SCAN gives DyAlO3 in Pnma an atomic volume of 10.1 A^3/atom.

r2SCAN predicts that Y2CoCuSn2 in P21/m has an atomic volume of 21.2 A^3/atom.

r2SCAN predicts that NaTa2N3 in P63/mmc has an atomic volume of 11.8 A^3/atom.

r2SCAN predicts that Hf9N8Te8 in R-3m, rhombohedral has an atomic volume of 19.9 A^3/atom.

r2SCAN predicts that Ru3Ir in R-3m has an atomic volume of 13.7 A^3/atom.

r2SCAN predicts that CoNi3Si4 in P21/m has an atomic volume of 11.8 A^3/atom.

r²SCAN+rVV10 predicts that Sr2Sn in P-62m, hexagonal has an atomic volume of 38.1 A^3/atom. Experiment gives Sr2Sn (Pnma) a volume of 37.94 Å³/atom (diffraction).

r2SCAN gives Sc16SnSi15O56 in R-3m, rhombohedral an atomic volume of 9.3 A^3/atom.

r2SCAN gives CsSc2PaS4 in R-3m an atomic volume of 22.2 A^3/atom.

r2SCAN gives Hf5Al3C in P6_3/mcm, hexagonal an atomic volume of 18.0 A^3/atom.

r2SCAN gives Hf(CN2)2 in P2_1/c, monoclinic an atomic volume of 16.6 A^3/atom.

r²SCAN+rVV10 predicts that Be3TeSe2 in Imm2 has an atomic volume of 18.8 A^3/atom.

HSE06 predicts that Be5Al6Ge5As16 in P-4 has an atomic volume of 21.0 A^3/atom.

r2SCAN gives CaFeCoSi2 in I-4m2, tetragonal an atomic volume of 15.2 A^3/atom.

r²SCAN+rVV10 predicts that SrAgSF in P4/nmm, tetragonal has an atomic volume of 18.5 A^3/atom.

HSE06 gives Sr4Ga6O13 in I-43m, cubic an atomic volume of 17.3 A^3/atom.

r2SCAN predicts that Cd2Cr3IrS8 in R-3m, rhombohedral has an atomic volume of 19.3 A^3/atom.

r2SCAN predicts that CdIn2SnN4 in Pmc2_1, orthorhombic has an atomic volume of 15.6 A^3/atom.

r2SCAN predicts that TiV5C6 in C2/m, monoclinic has an atomic volume of 9.1 A^3/atom.

r2SCAN predicts that Ca3Lu4O9 in C2/m, monoclinic has an atomic volume of 13.4 A^3/atom.

r2SCAN predicts that Ba3CaH2S3 in P4/mmm, tetragonal has an atomic volume of 26.5 A^3/atom.

r2SCAN gives KHgF3 in Pm-3m an atomic volume of 18.4 A^3/atom. As measured, KHgF3 (Cmmm) has a volume of 17.15 Å³/atom (diffraction).

r²SCAN+rVV10 predicts that beta-Ag2Te in P21/c has an atomic volume of 23.6 A^3/atom. Experimentally, it has a volume of 22.56 Å³/atom (297 K, diffraction).

r2SCAN predicts that UPt5Cd2 in P4/mmm, tetragonal has an atomic volume of 17.5 A^3/atom.

r²SCAN+rVV10 predicts that NaLi2SF in I4/mcm, tetragonal has an atomic volume of 13.4 A^3/atom.

r2SCAN predicts that Zn2PtO4 in Cm, monoclinic has an atomic volume of 11.2 A^3/atom.

r2SCAN predicts that NiPt2InSb2 in P6_3/mmc, hexagonal has an atomic volume of 19.3 A^3/atom.

r2SCAN predicts that IrCu17P9 in I-4m2, tetragonal has an atomic volume of 13.5 A^3/atom.

r2SCAN gives Mg3Pt in P6_3/mmc, hexagonal an atomic volume of 18.9 A^3/atom. When it is measured, the volume is 18.87 Å³/atom (diffraction).

r2SCAN gives Ca2NiAu in P-1, triclinic an atomic volume of 23.6 A^3/atom.

r2SCAN gives YRu2Ge2 in I4/mmm, tetragonal an atomic volume of 17.6 A^3/atom. As measured, it has a volume of 17.56 Å³/atom (diffraction).

r2SCAN predicts that ReRhIr2 in Cmcm has an atomic volume of 14.1 A^3/atom.